Calculated properties

- Ag₂Bi₂SeSF₄ in Amm2, #38: HSE06 mean atomic volume 21.3 A^3/atom
- ordered SrZn₀.₅Cd₁.₅SnSi in C2, #5: HSE06 mean atomic volume 24.7 A^3/atom
- PdO₂ in P-3m1, #164: r2SCAN+rVV10 mean atomic volume 11.1 A^3/atom
- RbLi2Bi in Fm-3m: PET-OMAD-S (machine-learned potential) mean atomic volume 26.0 A^3/atom
- Sr₂Se₃ in I4₁md, #109, pressurized to 2 GPa: r2SCAN mean atomic volume 27.1 A^3/atom
- SrTiP₂O₈ in P-3, #147: HISS+SOC mean atomic volume 12.7 A^3/atom [experimental value: SrTiP2O8 (C2/c): volume 12.90 Å³/atom (293 K, diffraction)]
- MgLaPd2Ge in I-4m2: r2SCAN mean atomic volume 20.4 A^3/atom
- KLiSnS2 in C2/m, at 4 GPa: r2SCAN mean atomic volume 22.8 A^3/atom
- Sn2Pb3Se6 in C2: r2SCAN+SOC mean atomic volume 30.4 A^3/atom
- Ca₂SeF₂ in P-3m1, #164: LDA mean atomic volume 17.5 A^3/atom
- BaScSe₂ in R-3m, #166: PBEsol mean atomic volume 25.7 A^3/atom
- ordered Mg₀.₅Zn₀.₅Se in P-4m2, #115, pressurized to 3 GPa: PBEsol mean atomic volume 23.0 A^3/atom
- thortveitite-type Mg₂P₂O₇: PBEsol mean atomic volume 10.7 A^3/atom [experimental value: volume 10.69 Å³/atom (diffraction)]
- Au₆Pd in P4/mmm, #123: r2SCAN+rVV10 mean atomic volume 18.1 A^3/atom
- Li₃BrI₂ in I4/mmm, #139: r2SCAN mean atomic volume 25.4 A^3/atom
- ordered AlP₀.₇₅As₀.₂₅ in P-4m2, #115, under biaxial strain of +1% in the (001) plane: rSCAN mean atomic volume 21.3 A^3/atom
- YAlWO₆ in P312, #149: PET-MAD-S 1.6 (machine-learned potential) mean atomic volume 11.7 A^3/atom
- V₂O₅ in P-1, #2, +1% uniaxial deformation along [100]: HSE06+D3(BJ) mean atomic volume 12.9 A^3/atom [experimental value: unstrained V2O5 (Pmmn): volume 12.80 Å³/atom (292 K, diffraction)]
- NbW₃CN₃ in Amm2, #38: optPBE-vdW mean atomic volume 10.7 A^3/atom
- Ti₃Pt₄ in I4/mmm, #139: r2SCAN-L mean atomic volume 16.1 A^3/atom
- stannite Cu₂ZnGeS₄ in I-42m, #121, +1.6% uniaxial deformation along [001]: HSE06 mean atomic volume 19.0 A^3/atom
- ordered IrPTe₀.₇₅S₀.₂₅ in R3, #146, under biaxial strain of -3% in the (0001) plane: MACE-MPA-0 (machine-learned potential) mean atomic volume 17.5 A^3/atom
- BeTe in P4₂/mnm, #136, -1% uniaxial deformation along [110]: r2SCAN mean atomic volume 23.7 A^3/atom
- ScTiP₂ in R-3m, #166: PBEsol mean atomic volume 16.4 A^3/atom
- MgZn₂O₃ in P3m1, #156, under biaxial strain of +1% in the (0001) plane: rigid-ion Morse (force field) mean atomic volume 11.9 A^3/atom
- Ni₃InSn₂ in P6/mmm, #191, under biaxial strain of -1.5% in the (0001) plane: PBEsol mean atomic volume 16.4 A^3/atom
- Li3As in Fm-3m: WC mean atomic volume 14.4 A^3/atom [experimental value: Li3As (P63/mmc): volume 16.27 Å³/atom (diffraction)]
- HfTi₂PtAu₂Al₃ in Amm2, #38: SevenNet-0 (machine-learned potential) mean atomic volume 17.4 A^3/atom
- ordered Zr₀.₅Ti₀.₅S₂ in P-3m1, #164, under biaxial strain of -1.5% in the (0001) plane: r2SCAN+D3(BJ) mean atomic volume 20.4 A^3/atom
- MoZn₂Ga in P4/mmm, #123: HSE12s+SOC mean atomic volume 14.5 A^3/atom
- InGa₄N₃Sb₂ in R3m, #160: r2SCAN mean atomic volume 17.6 A^3/atom
- ZrS in P4/nmm, #129, under biaxial strain of +2% in the (001) plane: PBEsol mean atomic volume 17.7 A^3/atom [experimental value: unstrained ZrS (P4/nmm): volume 19.88 Å³/atom (diffraction)]